{"formula": "ferric chloride", "sg": "R-3c", "case": "transition: Néel", "xc": "r²SCAN+U+rVV10 fit to orders, Monte Carlo", "Néel point from a spin-model fit to magnetic orders [K]": 328, "expt.": "FeCl3 (R-3): Néel temperature = 8.7 K (Mossbauer spectroscopy)"}
{"formula": "LiNiFeO3", "sg": "C2/m", "xc": "r²SCAN+U fit to orders, Monte Carlo", "Néel point from a spin-model fit to magnetic orders [K]": 468}
{"formula": "NaFePdF6", "sg": "P312", "case": "transition: Néel", "xc": "r²SCAN+U fit to orders, Monte Carlo", "Néel point from a spin-model fit to magnetic orders [K]": 13}
{"formula": "Rb2LiFeF6", "sg": "P4/mmm", "case": "transition: Néel", "xc": "r²SCAN+U fit to orders, Monte Carlo", "Néel point from a spin-model fit to magnetic orders [K]": 151}
{"formula": "NaMn2AsSe", "sg": "I4mm", "case": "transition: Néel", "xc": "r²SCAN fit to orders, Monte Carlo", "Néel point from a spin-model fit to magnetic orders [K]": 664}
{"formula": "CuFeVS4", "sg": "P-42c", "case": "transition: Néel", "xc": "r²SCAN fit to orders, Monte Carlo", "Néel point from a spin-model fit to magnetic orders [K]": 65}
{"formula": "Cs4Fe4O7F2", "sg": "P321", "case": "transition: Néel", "xc": "r²SCAN fit to orders, Monte Carlo", "Néel point from a spin-model fit to magnetic orders [K]": 832}
{"formula": "LiLaTc2O6", "sg": "R32", "case": "transition: Néel", "xc": "r²SCAN fit to orders, Monte Carlo", "Néel point from a spin-model fit to magnetic orders [K]": 716}
{"formula": "manganese carbonate", "sg": "Pnma", "case": "transition: Néel", "xc": "r²SCAN+U fit to orders, Monte Carlo", "Néel point from a spin-model fit to magnetic orders [K]": 29, "expt.": "MnCO3 (calcite, R-3c): Néel temperature = 32 K (approximate)"}
{"formula": "NiTcO3", "sg": "R-3", "case": "transition: Néel", "xc": "r²SCAN+U fit to orders, Monte Carlo", "Néel point from a spin-model fit to magnetic orders [K]": 552}
{"formula": "CsCoF4", "sg": "P4/mbm", "xc": "r²SCAN+U fit to orders, Monte Carlo", "Néel point from a spin-model fit to magnetic orders [K]": 218}
{"formula": "barium monoferrite", "sg": "P6_322", "xc": "r²SCAN+U fit to orders, Monte Carlo", "Néel point from a spin-model fit to magnetic orders [K]": 863, "expt.": "BaFe2O4 (Cmc21): Néel temperature = 900 K"}
{"formula": "Cs3Ni2I7", "sg": "I4/mmm", "case": "transition: Néel", "xc": "r²SCAN+rVV10 fit to orders, Monte Carlo", "Néel point from a spin-model fit to magnetic orders [K]": 382}
{"formula": "SrVHO2", "sg": "P4/mmm", "xc": "r²SCAN fit to orders, Monte Carlo", "Néel point from a spin-model fit to magnetic orders [K]": 428, "expt.": "Néel temperature = 378 K"}
{"formula": "CsMnCrTe2", "sg": "Cccm", "case": "transition: Néel", "xc": "r²SCAN fit to orders, Monte Carlo", "Néel point from a spin-model fit to magnetic orders [K]": 537}
{"formula": "KVMoF6", "sg": "Pmmm", "xc": "r²SCAN+U+rVV10 fit to orders, Monte Carlo", "Néel point from a spin-model fit to magnetic orders [K]": 175}
{"formula": "Fe2OF3", "sg": "P2_1", "xc": "r²SCAN+U fit to orders, Monte Carlo", "Néel point from a spin-model fit to magnetic orders [K]": 229}
{"formula": "MnTcO3", "sg": "R3c", "case": "transition: Néel", "xc": "r²SCAN+U+rVV10 fit to orders, Monte Carlo", "Néel point from a spin-model fit to magnetic orders [K]": 460}
{"formula": "Re(PO4)F", "sg": "P-1", "case": "transition: Néel", "xc": "r²SCAN+rVV10 fit to orders, Monte Carlo", "Néel point from a spin-model fit to magnetic orders [K]": 42}
{"formula": "Cr2CCl2", "sg": "P-3m1", "case": "transition: Néel", "xc": "r²SCAN+rVV10 fit to orders, Monte Carlo", "Néel point from a spin-model fit to magnetic orders [K]": 1539}
{"formula": "CoF3", "sg": "Cmmm", "xc": "r²SCAN+U fit to orders, Monte Carlo", "Néel point from a spin-model fit to magnetic orders [K]": 621, "expt.": "CoF3 (perovskite): Néel temperature = 460 K"}
{"formula": "CsCoO2", "sg": "Cmce", "case": "transition: Néel", "xc": "r²SCAN+U fit to orders, Monte Carlo", "Néel point from a spin-model fit to magnetic orders [K]": 296, "expt.": "Néel temperature = 423.7 K (by muon-spin relaxation)"}
{"formula": "CoCl2·2H2O", "sg": "Immm", "case": "transition: Néel", "xc": "r²SCAN fit to orders, Monte Carlo", "Néel point from a spin-model fit to magnetic orders [K]": 154, "expt.": "CoCl2(H2O)2 (C2/m): Néel temperature = 18 K"}
{"formula": "Sr2Mn2O5", "sg": "Pbam", "xc": "r²SCAN+U+rVV10 fit to orders, Monte Carlo", "Néel point from a spin-model fit to magnetic orders [K]": 361, "expt.": "Néel temperature = 375 K (by neutron diffraction, on a powder)"}